Computed values

GeSe (P21/m); DFT-HSE06; calculated least direct gap: 0.51 eV; calculated band gap with spin-orbit coupling: 0.41 eV [experiment: GeSe (Pnma): smallest direct gap = 1.15 eV (single crystal, room-temperature absorption); GeSe (orthorhombic, Pnma): band gap = 1.16 eV]
monoclinic LiMnMoO4F (Cc); DFT-r2SCAN; energy of formation: -2.3 eV per atom
Fe2VO5 (P-1); r2SCAN+U; bulk modulus: 127 GPa
Ga2HfO3 (I4/mmm); DFT-r2SCAN; volume: 12 Å³ per atom
tetragonal Ni3Pd4Zn (P4/mmm), double counting: fixed, bands: r2scan, kelvin: 600; r2SCAN+DMFT at 600 K with a fixed double counting, paramagnetic; paramagnet's gap by DMFT: 0.0 eV; paramagnet's largest lasting local moment along one axis by DMFT: 0.50 μB; largest instantaneous local moment along one axis by DMFT: 1.04 μB
trigonal Y2PtGeRu2O12 (P312); r2SCAN+rVV10; energy of formation: -2.0 eV per atom
monoclinic ZrMoO5 (P21/c); DFT-r2SCAN; volume: 13 Å³ per atom
monoclinic Fr3KPt2BiSb3 (Pm); r2SCAN+rVV10; energy of formation: -0.5 eV per atom
monoclinic Cu2ZnMn(AsO4)2 (P21/m); r2SCAN+U; net moment: 0.0 μB per atom
Mn2Co4Ga (Immm); DFT-r2SCAN; volume: 12 Å³ per atom
rhombohedral CrHfTiO7 (R-3m); r2SCAN+rVV10; density: 4.59 g/cm³; energy above competing phases: 99 meV/atom; cohesive energy: 6.28 eV/atom
ThCo2Si2 (I4/mmm); DFT-PBEsol; net moment: 0.2 μB per atom
orthorhombic NaYAu2As2 (0 1 1) surface (Pnnm); r2SCAN+rVV10; surface energy: 1.0 J/m²
trigonal Sc4AlN5 (P3m1); DFT-r2SCAN; net moment: 0.0 μB per atom
Mn2SiTe4 (Pccm); r2SCAN+rVV10; density: 4.92 g/cm³; energy above competing phases: 36 meV/atom; cohesive energy: 3.44 eV/atom
CaYNiF7 (P21); r2SCAN+U; largest atomic moment: 1.75 μB; magnetisation: 0.00 T; lead of parallel spins over the best other order: -6 meV per magnetic atom
monoclinic Al2NbO5 (P21/c); DFT-r2SCAN; density: 4.87 g/cm³; energy above competing phases: 38 meV/atom; cohesive energy: 6.55 eV/atom
monoclinic VCrGe2 (Cm); DFT-r2SCAN; density: 6.56 g/cm³; energy above competing phases: 63 meV/atom; cohesive energy: 4.09 eV/atom; states at Fermi level: 0.39 per eV per atom
TlTaO3 (P4mm); DFT-r2SCAN; energy of formation: -2.4 eV per atom
orthorhombic ScFeP (Pnma); DFT-r2SCAN; largest atomic moment: 2.44 μB; magnetisation: 0.54 T; size of the spin polarisation at Fermi level: 69 %; lead of parallel spins over the best other order: 47 meV per magnetic atom
triclinic KSiNH4F14 (P1); DFT-r2SCAN; volume: 12 Å³ per atom
tetragonal CuGa2PN4 (I-42m); DFT-r2SCAN; energy of formation: -0.5 eV per atom
trigonal ZrGeSiO6 (P312); DFT-r2SCAN; shear modulus: 138 GPa; Young's modulus: 349 GPa
tetragonal MgVCoPd5 (P4/mmm); DFT-r2SCAN; volume: 14 Å³ per atom